Computed values

| compound | symmetry | system | functional | remark | electronic permittivity | experimental value |
|---|---|---|---|---|---|---|
| Si | - | - | r2SCANh | - | 11.1 | electronic permittivity = 11.7 (from n squared) |
| perovskite YbFeO3 | - | - | B3LYP | - | 5.40 | - |
| perovskite KZnF3 | - | - | r2SCANh | - | 2.21 | electronic permittivity = 2.17 (single crystal, infrared reflectivity at room temperature) |
| Bi4O3(BO3)2 | P2_1/c | - | r²SCAN | - | 5.00 | - |
| cubic perovskite RbCoF3 | - | - | revPBE | - | 2.93 | electronic permittivity = 2.18 (infrared reflectivity fit) |
| Cs2W3O9(TeO3) | P6_3 | - | PBE+U | - | 4.18 | - |
| CdTe | - | - | revPBE+D3 | - | 8.37 | electronic permittivity = 7.13 |
| orthorhombic YFeO3 | Pnma | on the r2SCAN+D3 structure | HSE06 | on the structure from r²SCAN+D3 | 4.96 | - |
| LiFePO4 | Pnma | - | BLYP | - | 3.72 | - |
| monoclinic double perovskite Sr2InNbO6 | - | - | HSEsol | - | 4.12 | - |
| MgTa2O6 | P4_2/mnm | - | r²SCAN | - | 4.66 | - |
| orthorhombic BaSi2O5 | - | - | PBE+D3 | - | 2.77 | - |